r2SCAN meta-GGA gives B3 Cd4 Lu1 O10 (#8) a formation energy of -2.24 eV per atom.
HSE06 hybrid DFT gives Ba1 F4 Ni1 (#36) a cell parameter a of 4.154 Å, a b-axis length of 14.700 Å and a unit-cell parameter c of 5.845 Å. Measurements on it find a = 4.159, b = 14.492, c = 5.808 Å (296 K, diffraction, on the paper's own axes).
r2SCAN0 predicts that cubic BP (structure relaxed at the r²SCAN level) has a calculated min. direct gap of 5.08 eV. As measured, BP (F-43m) has a smallest direct gap of 4.25 eV (film, photo- and electroreflectance).
r2SCAN+D3 predicts that spinel LiTi2O4 (Fd-3m) has a formation energy of -3.12 eV per atom.
revPBE gives K2 S1 (#225) a cell parameter a of 7.594 Å. As measured, it has a = 7.406 Å (cubic).
vdW-DF-cx predicts that In (I4/mmm) has a C33 of 50.9 GPa, a C44 of 6.9 GPa and a C66 of 6.5 GPa. In the lab, it shows a C33 of 44.6 GPa (tetragonal, In type), a C44 of 6.51 GPa (tetragonal, single crystal) and a C66 of 12.07 GPa (single crystal, 300 K).
MS2 gives Mg10Si3O14(OH)4 (Pnn2) a formation energy of -2.55 eV per atom. In experiments on Mg10Si3O14(OH)4 (superhydrous B, Pnnm), the formation enthalpy is -9328 kJ/mol (298 K, drop-solution calorimetry).
DFT (PBE) gives C14 HfAl2 (P63/mmc) a cell parameter a of 5.254 Å and a unit-cell parameter c of 8.705 Å. In experiments on HfAl2 (P63/mmc), a = 5.244 Å (MgZn2 type (C14)).